{"formula": "TiFeSb", "sg": "F-43m", "xc": "r²SCAN", "largest atomic moment [μB]": 2.04, "magnetisation [T]": 0.21, "size of the spin polarisation at Fermi level [%]": 84}
{"formula": "HfBaN2", "sg": "P4/nmm", "experimental value": "band gap 2.17 eV (polycrystal, optical absorption edge)", "xc": "r2SCANh", "computed band gap [eV]": 2.3}
{"formula": "Be2ScC2", "sg": "P-3m1", "xc": "r²SCAN", "density [g/cm³]": 3.17, "cohesive energy [eV/atom]": 5.71, "states at Fermi level [per eV per atom]": 0.35}
{"formula": "Cu2BaSe2", "sg": "I4/mmm", "experimental value": "volume 21.52 Å³/atom (diffraction)", "xc": "r2SCANh", "volume [Å³ per atom]": 22}
{"formula": "Sc2Fe3CoO9", "sg": "Cm", "xc": "r2SCAN+U", "density [g/cm³]": 4.63}
{"formula": "CaI2", "sg": "Pnnm", "experimental value": "CaI2 (P-3m1): formation enthalpy -533 kJ/mol (298 K)", "xc": "r2SCAN+rVV10", "formation energy [eV per atom]": -1.8}
{"formula": "VLiF4", "sg": "I41md", "xc": "HSE", "computed least direct gap [eV]": 3.41}
{"formula": "SrN6", "sg": "I422", "xc": "DD-RSH-CAM with spin-orbit coupling", "computed band gap [eV]": 7.2}
{"formula": "V2Rb9P4F5", "sg": "Cmme", "xc": "r²SCAN", "remark": "the magnetic order is undecided", "largest atomic moment [μB]": 1.11, "magnetisation [T]": 0.04, "size of the spin polarisation at Fermi level [%]": 100, "lead of parallel spins over the best other order [meV per magnetic atom]": 0.0}
{"formula": "MnSO4", "sg": "I41/amd", "experimental value": "MnSO4 (α, Cmcm): density 3.46 g/cm³ (X-ray density, from lattice constants)", "xc": "r2SCAN+U", "density [g/cm³]": 3.76, "energy above competing phases [meV/atom]": 45}
{"formula": "K5CsAs2", "sg": "P3m1", "xc": "HSE", "computed least direct gap [eV]": 0.79}
{"formula": "MnPO3F", "sg": "P63mc", "case": "compare: mixture", "xc": "LDA against the same mixture", "energy in LDA above the mixture of its competing phases [meV per atom]": 9}
{"formula": "PaCI", "sg": "P4/nmm", "xc": "r2SCAN+rVV10", "volume [Å³ per atom]": 25}
{"formula": "CrTl2KO4", "sg": "Imm2", "xc": "r2SCAN+U", "volume [Å³ per atom]": 20}
{"formula": "Au2ICl", "sg": "Amm2", "xc": "r2SCAN+rVV10", "magnetic moment [μB per atom]": 0.0}
{"formula": "Au5NaRb", "sg": "R-3m", "xc": "r²SCAN", "computed band gap [eV]": 0.0}